Within DFT-PBE, monoclinic BaSrGa₈ [C2/m] (uniaxially strained by +2% along [100]) is found to have an atomic volume of 23 A^3/atom. Within DFT (LDA), monoclinic Sb₂Te₃ [C2/c] is found to have a computed E_gap of 0.0 eV. As measured, Sb2Te3 (tetradymite, R-3m) has a band gap of 0.3 eV (298 K). rhombohedral BiGaSe₂Te [R3m] was studied in PET-OMAD-S+D3(BJ) (machine-learned potential), where its atomic volume equals 25 A^3/atom. Within HSE06@PBE, a sheet of GeSe is found to have a computed E_gap of 3.0 eV. Within rev-vdW-DF2, H2NiO2 [P-3m1] (at 2 GPa) (remark: without LO-TO splitting) is found to have an ω_max(Γ) of 3591 1/cm. In the lab, H2NiO2 (P-3m1) at ambient pressure shows a highest zone-centre phonon of 3634 cm⁻¹ (powder, FTIR spectroscopy). Within DFT-PBEsol, monoclinic InCrV₂O₈ [C2/m] (biaxially strained by -2% in the (001) plane) is found to have a net magnetic moment μ of 0.2 μB per atom. orthorhombic Pb₂ZrNbO₆ [Pmm2] was studied in DFT-PBE, where its atomic volume equals 15 A^3/atom. In3PSb2 [P3m1] was studied in DFT-PBE, where its compression modulus equals 42 GPa.